Computed values

Q: What does r²SCAN give for Ti3InO (Cmcm)?
A: The bulk modulus is 141 GPa.

Q: What does r2SCAN+rVV10 give for Ti6ON2 (Pnnm)?
A: The bulk modulus is 209 GPa.

Q: What does r²SCAN give for Hf3TaRu4 (Im-3m)?
A: The bulk modulus is 225 GPa.

Q: What does r²SCAN give for Sc3Zr4N8 (P-1)?
A: The bulk modulus is 207 GPa.

Task: estimate the r²SCAN result for ThFeAl4 (Pmma).
Answer: bulk modulus 97 GPa

Q: What does r²SCAN give for Sr3Pd2Au3 (Cmcm)?
A: The bulk modulus is 41 GPa.

Task: estimate the r²SCAN result for YMoN3 (Pna21).
Answer: bulk modulus 168 GPa

Q: What does r²SCAN give for Sr4BiRuV6O22 (P1)?
A: The bulk modulus is 81 GPa.

Q: What does r2SCAN+rVV10 give for NaTlBi4 (Cmcm)?
A: The bulk modulus is 35 GPa.

Q: What does r²SCAN give for Sc5Ni4Ge6 (Immm)?
A: The bulk modulus is 121 GPa.

Q: What does r²SCAN give for RuIr3 (I4/mmm)?
A: The bulk modulus is 370 GPa.
Experimentally, Ir0.75Ru0.25 (alloy, Fm-3m) has a bulk modulus of 332 GPa (X-ray diffraction in a diamond anvil cell).

Task: estimate the r2SCAN+rVV10 result for Sc5Te8 (C2/m).
Answer: bulk modulus 39 GPa